Simulation summary

Crystal  Symmetry  Case  measured  Method  Remark  Result
orthorhombic Hf1 N1 Zr3  Pmn21  (001) surface, outermost layer HfZr3, subsurface N  -  r2SCAN  -  work function 4.3 eV
orthorhombic NbS3 (niobium trisulphide)  Cmcm  -  -  r²SCAN+rVV10  -  calculated layer band gap 0.00 eV
rhombohedral Ba1 C4 Mg3 O12  R32  Mg-on-Ba antisite, in the growth limit that most favours this defect  -  r²SCAN with HSE06 band edges  further charges may be stable; Its formation energy is below zero at every Fermi level, so either the crystal takes up this defect in bulk, or a competing phase that would limit it isn't listed  formation energy with Fermi level in mid gap -0.49 eV
cubic ordered InSb0.25As0.75  P-43m  neutral vacant As site, As-rich regime  -  r²SCAN+rVV10  -  unrelaxed formation energy 3.27 eV
orthorhombic In1 La3 O6  Cmc21  O interstitial  -  r²SCAN with HSE06 band edges  -  transition level above valence band (+2/+1) 0.65 eV; transition level below conduction band (+2/+1) 3.63 eV; transition level above valence band (+1/0) 0.91 eV; transition level below conduction band (+1/0) 3.37 eV; transition level above valence band (0/-2) 2.08 eV; transition level below conduction band (0/-2) 2.20 eV
monoclinic Cl7 Cs1 Ti2  P21/m  (001) surface, outermost layer Cs (out of CsCl3), subsurface 3 Cl (out of CsCl3) and Ti2Cl, from the bulk band edges  -  HSE06  -  electron affinity 1.8 eV
SmBO3  P-1  (010) surface, ending in O over O and SmB  -  r2SCAN  -  outer atoms move out from slab middle (O) -0.05 Å
alpha-quartz silicon(IV) oxide  P3221  vacant Si site neighboring a vacant O site  -  HSE06  v_O–v_Si(-2) may not be converged; the host may rearrange around v_Si(-2)  binding energy (positive if they attract) (v_O(0) + v_Si(-2) → v_O–v_Si(-2)) 5.70 eV
hexagonal B9 Ba3 O18 Y1  P63/m  neutral vacant O site, 12i site at (0.12, 0.62, 0.58), O-rich conditions  -  r2SCAN  -  formation energy 5.8 eV
pyrite-type rhodium disulphide  -  -  volume 14.40 Å³/atom (diffraction)  r2SCAN  -  volume 16 Å³ per atom
Sb3AsSe6  P21/m  (001) surface, ending in Se over Sb and Se, from the bulk band edges  -  r²SCAN+rVV10  -  ionization energy 4.8 eV
Bi2O2(SeO4)  Ccce  (011) surface, ending in O over Bi  -  r2SCAN  -  tensile surface stress averaged over directions -0.1 N/m
tetragonal Co2 Si2 Zr1  I4/mmm  Co/Si site exchange, charge: 0  -  r2SCAN  -  energy to exchange two nearby atoms 2.77 eV
tetragonal ordered ZnSe0.5S0.5  P-4m2  substitutional N impurity at the Se site  -  r²SCAN with HSE06 band edges  -  transition level above valence band (0/-1) 0.10 eV; transition level below conduction band (0/-1) 2.66 eV
orthorhombic Gd1 P1 S1  Pnma  (101) surface, outermost layer Gd, subsurface Gd and S, from the bulk band edges  -  r2SCAN  -  ionization energy 4.1 eV
monoclinic B1 Bi1 S4 Sn1  P21  substitutional Sb impurity at the Sn site  -  r²SCAN+rVV10 with HSE06 band edges  -  transition level above valence band (+1/-1) 1.49 eV; transition level below conduction band (+1/-1) 0.56 eV
orthorhombic Fe1 Ge1 Nb1  Amm2  (010) surface, outermost layer Fe, subsurface Ge  -  r2SCAN  -  work function 4.3 eV
Ag7PS6  P213  (100) surface, ending in AgS (out of Ag2S) over Ag (out of Ag2S), Ag, Ag, 4 S, Ag, S, Ag, Ag, 2 P, Ag, Ag, S, Ag, 4 S, Ag, Ag, Ag2S and Ag2S, from the bulk band edges  -  r2SCAN  -  electron affinity 4.4 eV
Te2SO7  Pmn21  Sb on Te's site, in the growth that favours it most  -  r²SCAN+rVV10 with HSE06 band edges  further charges may be stable; The perfect crystal gains by a distortion that a defect or a carrier set off in another calculation, so it is probably unstable at 0 K, and these numbers are for the undistorted form  formation energy with Fermi level in mid gap 0.05 eV
bixbyite gadolinium sesquioxide  -  -  formation enthalpy -1817.1 kJ/mol (298 K)  r2SCAN  -  formation energy -3.7 eV per atom
wurtzite GaN  P63mc  interstitial H  -  r2SCAN  -  metastable transition level above valence band (0/-1) 1.48 eV
triclinic ordered Ge0.1875Si0.8125  P1  substitutional As impurity at the Ge site, at (0.87, 0.55, 0.73), Wyckoff 1a  -  r²SCAN with HSE06 band edges  further charges may be stable  transition level above valence band (+1/0) 1.08 eV; transition level below conduction band (+1/0) 0.03 eV
rhombohedral Au3 Rb3 Sb2  R-3m  (01-12) surface, outermost layer half a plane of RbAu, subsurface Rb, from the bulk band edges  -  r²SCAN+rVV10  -  ionization energy 2.9 eV
monoclinic Br1 Fe1 O5 Te2  P21/c  -  -  r²SCAN+U+rVV10  -  formation energy -1.2 eV per atom
monoclinic Al2 In1 P3  Cc  substitutional Mg impurity at the In site  -  HSE06  -  transition level above valence band (0/-1) 0.07 eV; transition level below conduction band (0/-1) 2.25 eV
stannite-type Cu2HgGeS4  -  -  -  r2SCAN  -  formation energy -0.4 eV per atom
MnSn2  I4/mcm  (100) surface, ending in 0.25 Sn (out of Sn) over Mn, Sn, Sn, Mn, Sn and Sn  -  r2SCAN  -  work function 4.1 eV
MgRhF6  R-3  (01-12) surface, ending in half a plane of F over 2 F and MgRh  -  r2SCAN  -  surface energy 0.4 J/m²
monoclinic C5H10ErNO8  P21  (101) surface, outermost layer O (out of NO2), subsurface 2 O (out of C2H5O2), half a plane of H, C, C2H5 (out of C2H5O2), NO (out of NO2) and 2 O  -  r²SCAN+rVV10  -  surface energy 0.4 J/m²
CdP4  P21/c  Si on P's site, site 4e at 0.4 0.6 0.1, in the growth that favours it most  -  r²SCAN with HSE06 band edges  -  formation energy with Fermi level in mid gap 0.44 eV
tetragonal As1 O8 Sc2 V1  I-4m2  (100) surface, outermost layer 2 O, subsurface Sc2VO4As  -  r2SCAN  -  filled surface states above valence top 0.38 eV; tensile surface stress averaged over directions 2.0 N/m
CdTe  F-43m  In migration by the interstitial mechanism, zinc-blende, charge +1  -  r2SCAN  -  migration barrier (in all three dimensions) 0.80 eV